Q: What does r2SCAN give for CsAg2Bi (space group R-3m)?
A: The formation energy is -0.1 eV atom⁻¹.

Q: What does r2SCAN give for cubic perovskite CsCdBr3 (space group Pm-3m)?
A: The formation energy is -1.5 eV atom⁻¹.
In the lab, CsCdBr3 (P63/mmc) shows a formation enthalpy of -743 kJ/mol (powder, 298.1 K, solution calorimetry).

Q: What does r2SCAN give for Bi2GaReO8 (space group Amm2)?
A: The formation energy is -1.6 eV atom⁻¹.

Q: What does r2SCAN give for LaTaF8 (space group P-4)?
A: The formation energy is -3.9 eV atom⁻¹.

Task: estimate the r2SCAN result for CaPdGa (space group Pnma).
Answer: formation energy -0.8 eV atom⁻¹

Q: What does r2SCAN give for Ca2Pt2Ge (space group Immm)?
A: The formation energy is -1.0 eV atom⁻¹.

Task: estimate the r2SCAN result for BeP (space group C2/m).
Answer: formation energy -0.3 eV atom⁻¹

Q: What does r2SCAN give for V6ReGa (space group Pm-3)?
A: The formation energy is -0.3 eV atom⁻¹.

Q: What does r2SCAN+rVV10 give for CsKNa2Te2 (space group P4mm)?
A: The formation energy is -1.2 eV atom⁻¹.

Q: What does r2SCAN give for NiRhH2 (space group P4/nmm)?
A: The formation energy is 0.0 eV atom⁻¹.

Q: What does HSE06 give for MgZnGe2O6 (space group R3)?
A: The formation energy is -1.9 eV atom⁻¹.

Task: estimate the r2SCAN result for BaZnGaPb2 (space group I4mm).
Answer: formation energy -0.4 eV atom⁻¹

Q: What does r2SCAN give for Rb2Pb2O3 (space group I213)?
A: The formation energy is -1.4 eV atom⁻¹.

Task: estimate the BEEF-vdW result for NaSrMoN3 (space group Cc).
Answer: formation energy -0.7 eV atom⁻¹

Task: estimate the r2SCAN+rVV10 result for Bi2S3 (space group R-3m).
Answer: formation energy -0.4 eV atom⁻¹
Experiment gives Bi2S3 (Pnma) a formation enthalpy of -143 kJ/mol (298 K).

Q: What does r2SCAN give for wurtsalt ZnZrN2 (space group P3m1)?
A: The formation energy is -1.1 eV atom⁻¹.